In experiments on unstrained GaSe (R3m), the band gap is 2.0 eV. With LDA, we obtain for γ-GaSe (space group R3m) (-1% uniaxial strain along [1-100]) a calculated Eg^dir of 0.866 eV.

With r²SCAN+D3(BJ), we obtain for MgRb2CsBr5 (space group Immm, No. 71) ((100) plane strained biaxially by +1.5%, remaining dimensions unchanged) a calculated Eg^dir of 4.514 eV.

Calculations on AuSiAs (space group R3m, No. 160) (under uniaxial strain of +3% in the [11-20] direction, other dimensions fixed) with HSE06 yield a calculated Eg^dir of 1.944 eV.

Calculations on ZnGePAs (space group R3m, No. 160) (at 4 gigapascals) with HISS (remark: doubtful) yield a calculated Eg^dir of 0.328 eV.

Calculations on HfLi4S4 (space group I-42m, No. 121) with HSE06 yield a calculated Eg^dir of 4.603 eV.

Calculations on AlSc2F9 (space group P-3m1, No. 164) with DD-r²SCANH yield a calculated Eg^dir of 13.52 eV.

Calculations on BiAuOTe (space group Cmme, No. 67) with HSE06 yield a calculated Eg^dir of 0.622 eV.

Calculations on AlBNP (space group Pmc21, No. 26) (+1.5% isotropic strain within the (100) plane) with WC yield a calculated Eg^dir of 1.078 eV.

Calculations on Zn4MgSSe4 (space group R3m, No. 160) (cell parameters taken from CdZn4SSe4) with Hartree-Fock yield a calculated Eg^dir of 9.038 eV.

When unstrained CuAlSe2 (I-42d) is measured, the band gap is 2.7 eV. Calculations on CuAu-ordered CuAlSe2 (space group P-4m2) (+0.8% uniaxial strain along [110]) with vdW-DF-cx yield a calculated Eg^dir of 1.063 eV.

In the lab, unstrained InSe (P63/mmc) shows a band gap of 1.28 eV. Calculations on β-InSe (uniaxial strain ε = +2% along [1-100]) with DD-r²SCANH yield a calculated Eg^dir of 1.470 eV.

With HSE03, we obtain for Ga7P5As2 (space group R3m, No. 160) a calculated Eg^dir of 1.773 eV.